Within optB88-vdW, monoclinic Al$_{6}$AsP$_{2}$Sb$_{3}$ in Cm, no. 8 (uniaxial [001] strain of +0.8%) (remark: doubtful: it includes the strain energy of another functional's geometry) is found to have an energy difference ΔE with respect to the unstrained lattice of 0.501 meV per atom. rhombohedral Ge$_{4}$TeSe$_{3}$ in R3m, no. 160 was studied in PET-OMAD-S (machine-learned potential), where its formation energy per atom equals -0.2 eV/atom. tetragonal Al$_{2}$CoRu in P4/mmm, no. 123 (shear strain of +6.75% between the [110] and [001] directions) was studied in LAK, where its density of states within about 0.2 eV of the Fermi energy equals 0.423 states/eV per atom, its average band velocity magnitude at E$_{F}$ equals 5.033 10⁵ m/s, its energy difference ΔE with respect to the unstrained lattice equals 24.70 meV per atom and its shear stress equals 9.248 GPa. orthorhombic SnGe$_{7}$ in Amm2, no. 38 (uniaxial [100] strain of -2%) was studied in GFN1-xTB (tight binding), where its V/N equals 25 A^3/atom. Within DFT-PBEsol, BaPbHf2O6 in P4/mmm (+2.25% shear strain between [110] and [001]) (remark: doubtful) is found to have a directionally averaged hole effective mass (harmonic mean) of 1.516 m0. An isolated sheet of WSeTe was studied in DFT-PBEsol (remark: doubtful), where its ionisation energy equals 4.7 eV. Within SevenNet-0 (machine-learned potential), La6HgInC2 in #123 is found to have a lowest ω$_{opt}$(Γ) (< 0 if imaginary) of 32.28 cm^-1. rhombohedral Nb$_{2}$Ti$_{3}$N$_{5}$ in R$\bar{3}$m, no. 166 was studied in DFT-r2SCAN, where its V/N equals 10 A^3/atom. Within PET-OMat-S (machine-learned potential), L12 Co$_{3}$Nb in Pm$\bar{3}$m, no. 221 (at 7.5 GPa) is found to have a bulk modulus B of 245 GPa. Within DFT-PBEsol, α-zirconium monosilicide ((001)-plane biaxial strain: +3%, cell clamped out of plane) is found to have a calculated bandgap of 0.0 eV. In the lab, unstrained ZrSi (B27, Pnma) shows a band gap of 0 eV (metallic, no gap). pentlandite nonacobalt octasulfide (-1% isotropic strain within the (001) plane) was studied in DFT-r2SCAN, where its density of states within about 0.4 eV of the Fermi energy equals 0.401 states/eV per atom, its energy difference ΔE with respect to the unstrained lattice equals 2.540 meV per atom and its average in-plane stress (tensile positive) equals -2.905 GPa. cubic AgW in Pm$\bar{3}$m, no. 221 (at 8 GPa) was studied in DFT (LDA), where its density of states within about 0.2 eV of the Fermi energy equals 1.166 states/eV per atom and its average band velocity magnitude at E$_{F}$ equals 4.139 10⁵ m/s. Within r²SCAN+rVV10, trigonal W$_{5}$Ta$_{5}$N$_{12}$ in P321, no. 150 (remark: doubtful: it includes the strain energy of another functional's geometry) is found to have a formation energy per atom of -0.8 eV/atom. rhombohedral GeInSbS$_{4}$ in R3m, no. 160 was studied in rev-vdW-DF2, where its formation energy per atom equals -0.4 eV/atom. Within MACE-MPA-0 (machine-learned potential), GeSi5N8 in Pm (+1.5% biaxial strain in the (001) plane) is found to have an energy difference ΔE with respect to the unstrained lattice of 6.479 meV per atom and an average in-plane stress (tensile positive) of 6.164 GPa. triclinic CHfSiO$_{6}$ in P1, no. 1 was studied in DFT-r2SCAN (remark: doubtful: it includes the strain energy of another functional's geometry), where its formation energy per atom equals -2.6 eV/atom. trigonal Al$_{2}$Ti$_{3}$V$_{3}$C$_{4}$ in P3m1, no. 156 was studied in MACE-MPA-0 (machine-learned potential), where its V/N equals 12 A^3/atom. Within DFT-PBEsol, BaInSb in I41md (on the lattice of BaInAs) is found to have a density of states within about 0.2 eV of the Fermi energy of 0.323 states/eV per atom. Within PBE+D3(BJ), trigonal Ga$_{2}$SeS in P3m1, no. 156 is found to have a cell length a of 3.694 Å, a unit-cell parameter c of 15.62 Å, a D$_{calc}$ of 4.505 g/cm3, an avg. NN distance r$_{NN}$ of 2.418 Å, a shortest S nearest-neighbour distance of 2.382 Å and a longest S–X distance (X = first-shell neighbor) of 2.382 Å. K2CdSe2O6 in R-3m (on the lattice of Rb2CdSe2O6) was studied in DFT-PBEsol (remark: without LO-TO splitting), where its highest optical phonon frequency at Γ equals 783 cm^-1. monoclinic SnGe$_{3}$O$_{8}$ in C2/m, no. 12 was studied in WC, where its calculated bandgap equals 1.5 eV. An isolated sheet of Mo$_{2}$SeS$_{3}$ was studied in PW91, where its directionally averaged hole effective mass (harmonic mean) equals 0.599 m0. Within DFT-PBEsol, SrPb2Zr2Nb2O12 in R-3m is found to have a calculated minimum direct band gap of 2.210 eV. L12-ordered Au$_{3}$Cu was studied in WC, where its V/N equals 16 A^3/atom. As measured, it has a volume of 15.58 Å³/atom (diffraction). Na2TeO3 in Pma2 was studied in rVV10, where its formation energy per atom equals -1.6 eV/atom. In experiments on Na2TeO3 (P21/c), the formation enthalpy is -1003 kJ/mol. Within GW (G0W0@PBE), 2H-aluminium phosphide (constrained to the GaP lattice) is found to have a calculated minimum direct band gap of 3.266 eV. As measured, unstrained AlP (zincblende, F-43m) has a smallest direct gap of 3.62 eV (298 K). tetragonal AgAl$_{2}$Sr in P4/mmm, no. 123 was studied in PBE+D4, where its density of states within about 0.2 eV of the Fermi energy equals 0.317 states/eV per atom. Within rev-vdW-DF2, hexagonal carborundum in P$\bar{6}$m2, no. 187 (+3.6% isotropic strain within the (0001) plane) (remark: without LO-TO splitting) is found to have a highest optical phonon frequency at Γ of 868 cm^-1. In the lab, unstrained SiC (3-layer polytype, F-43m) shows a highest zone-centre phonon of 795 cm⁻¹ (Raman). rhombohedral InSbSe$_{2}$Te in R3m, no. 160 was studied in PBE+D3(BJ), where its formation energy per atom equals -0.3 eV/atom. Within DFT (LDA), rhombohedral AlSc$_{3}$N$_{4}$ in R$\bar{3}$m, no. 166 is found to have a V/N of 10 A^3/atom. TiO in P-62m was studied in WC, where its V/N equals 10 A^3/atom. Measurements on TiO (Fm-3m) find a volume of 9.11 Å³/atom (diffraction). Within DFT-r2SCAN, rhombohedral HfZrPb$_{2}$O$_{6}$ in R3m, no. 160 (remark: doubtful) is found to have a shortest Pb nearest-neighbour distance of 2.436 Å and a longest Pb–X distance (X = first-shell neighbor) of 2.444 Å.